Simulation summary

tetragonal In2SbBi [P4mm], (001) biaxial strain, ε_∥ = +2.25%, ε_⊥ = 0 / PBE+D3(BJ) (remark: doubtful) / density of states within about 0.4 eV of the Fermi level 0.333 states/eV per atom
tetragonal strontium manganese trioxide (SrMnO3) [I4/mcm] / SCAN / largest spin moment on one atom 2.579 μB; vs observed: SrMnO3 (Pm-3m): ordered moment 2.6 μB (for Mn, 77 K, neutron diffraction)
orthorhombic Ga2InN2Sb [Imm2] / GGA-PBEsol / density of states within about 0.2 eV of the Fermi level 0.178 states/eV per atom
tetragonal Ni2SmSb2 [P4/nmm] / GGA-PBE / formation energy -0.61 eV per atom
In2GaAlAs4 [Pm], -3% biaxial strain in the (100) plane / GGA-PBE / volume 25.3 Å³ per atom
RbSbP2 [Fd-3m] / SevenNet-l3i5 (machine-learned potential) / volume 43.0 Å³ per atom
zincblende cuprous bromide, (111) in-plane biaxial strain of +2% / GGA-PBE / lowest optical phonon at the zone centre (negative if imaginary) 110.3 cm⁻¹
orthorhombic Zn2CdMgO4 [Amm2] / GW (G₀W₀@PBE) / calculated band gap 1.67 eV
orthorhombic CrTaN2 [Pmm2] / GGA-PBE (remark: doubtful) / spin polarisation near the Fermi level -13.90 % / largest spin moment on one atom 0.264 μB
monoclinic Sn4SeSTe2 [P2/m] / GGA-PBEsol / bulk modulus 52 GPa
tetragonal In2Ru3Mn3C2 [P4mm] / GGA-PBEsol / volume 12.7 Å³ per atom
monoclinic BiV2Sr5O10 [Cm] / PBE+U / magnetic moment 0.17 μB per atom
berndtite (tin(IV) sulfide) [P-3m1], (0001) biaxial strain, ε_∥ = -2.4%, ε_⊥ = 0 / DFT-LDA / energy relative to the unstrained cell 14.65 meV/atom / mean in-plane stress, positive in tension -4.824 GPa
rhombohedral CdGaInO4 [R3m] / GGA-PBE (remark: doubtful) / mean electronic relative permittivity 5.532 / long-wavelength refractive index (mean over directions) 2.352
orthorhombic VTi2WO8 [Pmmm] / GGA-PBE / calculated band gap 0.00 eV
monoclinic Al3GaSc2N6 [Cm] / MACE-MPA-0 (machine-learned potential) / shear modulus (Hill average) 126.3 GPa / Young's modulus (Hill average) 316.2 GPa / Poisson's ratio (Hill average) 0.252 / longitudinal speed of sound in a polycrystal 9.116 km/s / transverse speed of sound in a polycrystal 5.252 km/s / elastic Debye temperature 811.1 K